{"compound": "orthorhombic MgCd3Hg4Te8", "space_group": "Pmm2, No. 25", "system": "neutral Hg-on-Cd antisite defect (site 1 of 3), 32 atoms/cell", "method": "HSE", "theoretical widest band gap in the vicinity of the Fermi level [eV]": 0.569, "theoretical gap between the highest occupied and lowest unoccupied levels [eV]": 0.569}
{"compound": "tetragonal BaAg2Al2(100)", "space_group": "P4/nmm, No. 129", "system": "9.2 Å slab", "method": "r²SCAN", "work function Φ [eV]": 3.32}
{"compound": "Pd8In", "system": "film, in (110) orientation,, ~12 Å slab cut parallel to {100} of the cubic parent structure, with Cu occupying the outermost Pd sites", "method": "r²SCAN", "work function Φ [eV]": 4.29}
{"compound": "scheelite ScVO4", "system": "substitutional Ga impurity at the vanadium site, on 1 of 8 sublattice sites", "method": "r²SCAN", "theoretical widest band gap in the vicinity of the Fermi level [eV]": 2.294, "theoretical gap between the highest occupied and lowest unoccupied levels [eV]": 0.036, "experimental value": "undoped ScVO4 (I41/amd): optical gap = 3.49 eV (77 K, lowest band of the luminescence excitation spectrum)"}
{"compound": "Ca2GaAl", "space_group": "Cmcm", "system": "neutral H interstitial, 32-atom cell, from the pure elements", "method": "GGA-PBEsol", "ΔE_f [eV]": -0.43}
{"compound": "monoclinic WMoS2Te2", "space_group": "P21/m, No. 11", "system": "substitutional I impurity at the S site (next to 3 W), on 1 of 8 sublattice sites", "method": "optB88-vdW", "density of states within about 0.4 eV of the Fermi energy [states/eV per atom]": 0.378}
{"compound": "HfPdAgAl", "space_group": "F-43m", "system": "(110) surface, 11.4 Å film", "method": "r²SCAN+D3(BJ)-ATM+SOC", "remark": "doubtful: it includes the strain energy of another functional's geometry", "surface energy γ [J m⁻²]": 1.71}
{"compound": "rhombohedral Co3Cu2Al2(11-20)", "space_group": "R3m, No. 160", "system": "5.2 Å slab", "method": "MACE-MPA-0 (machine-learned potential)", "surface energy γ [J m⁻²]": 1.52}
{"compound": "trigonal YPt2Al3", "space_group": "P-3m1, No. 164", "method": "HSE12s", "remark": "doubtful", "density of states within about 0.4 eV of the Fermi energy [states/eV per atom]": 0.314}
{"compound": "tetragonal CuIn2AsTe2(100)", "space_group": "I-4m2, No. 119", "system": "6.5 Å slab", "method": "GAM", "remark": "doubtful: it includes the strain energy of another functional's geometry", "surface energy γ [J m⁻²]": 0.34}
{"compound": "cubic Be4FeSi", "space_group": "F-43m, No. 216", "system": "substitutional Ru impurity at the Fe site, on 1 of 8 sublattice sites", "method": "DD-RSH-CAM", "theoretical widest band gap in the vicinity of the Fermi level [eV]": 0.956, "theoretical gap between the highest occupied and lowest unoccupied levels [eV]": 0.956}
{"compound": "orthorhombic La6Hf2Sc", "space_group": "Immm, No. 71", "method": "GGA-PBEsol", "heat of formation [eV atom⁻¹]": 0.15}
{"compound": "rhombohedral Co2PdNi4", "space_group": "R-3m, No. 166", "method": "r²SCAN+rVV10", "density of states within about 0.2 eV of the Fermi energy [states/eV per atom]": 1.145, "spin polarization near the Fermi level [%]": -74.56, "maximum site-projected spin moment [μB]": 2.028}
{"compound": "CaMg4Ir", "space_group": "Pmma", "system": "neutral Ir-on-Mg antisite (site 1 of 3), 24-atom cell", "method": "r²SCAN", "density of states within about 0.4 eV of the Fermi energy [states/eV per atom]": 0.509}
{"compound": "monoclinic Zr4TiO5", "space_group": "C2/m, No. 12", "method": "MACE-MPA-0 (machine-learned potential)", "heat of formation [eV atom⁻¹]": -2.54}
{"compound": "orthorhombic HfTa2WSi2", "space_group": "Fmm2, No. 42", "method": "r²SCAN", "density of states within about 0.4 eV of the Fermi energy [states/eV per atom]": 0.559}